Computed values

[an optimally tuned hybrid with spin-orbit coupling] BrF₃Th (Pnma): theoretical band gap = 7.1 eV
[an optimally tuned hybrid with spin-orbit coupling] AlCs₂InO₄ (I4̄): theoretical band gap = 5.7 eV
[DFT-r2SCAN] SrAgSF (P4/nmm): theoretical band gap = 1.7 eV
[DFT-HSE06] MAX-phase InNZr₂: theoretical band gap = 0.0 eV
[DFT-HSE06] CuLaTe₂ (P2₁/c): theoretical band gap = 1.3 eV
[DFT-r2SCAN] AsCaPd (P6₃/mmc): theoretical band gap = 0.0 eV
[DFT-r2SCAN] Cu₁₀HSb₂Y₂ (P4̄m2): theoretical band gap = 0.0 eV
[DFT-HSE06] β-antimony trioxide: theoretical band gap = 3.2 eV; vs experiment: optical gap = 3.3 eV (orthorhombic)
[HSE06+D3] HgIn₂Se₄ (mercury indium selenide) (I4̄): theoretical band gap = 1.5 eV; vs experiment: band gap = 1.58 eV (experimental column of Table 2)
[DFT-HSE06] half-Heusler TiIrAs (F-43m): theoretical band gap = 1.6 eV
[DFT-r2SCAN] F₁₀S₉Sm₈Sr₂ (I4̄m2) (remark: 4f levels left out): theoretical band gap = 0.6 eV
[DFT-HSE06] CaCl₇Cs₃Sn (I4mm): theoretical band gap = 2.0 eV
[r2SCAN+rVV10] GdSI (Pmmn): theoretical band gap = 2.7 eV
[DFT-HSE06] Ca₂P₂Se₆ (P2₁/c): theoretical band gap = 3.1 eV
[DFT-HSE06] beta-PrZnPO (R-3m) (remark: 4f levels left out): theoretical band gap = 2.0 eV
[GW (G0W0 from r2SCAN)] BCl₂NSr (P3m1): theoretical band gap = 5.8 eV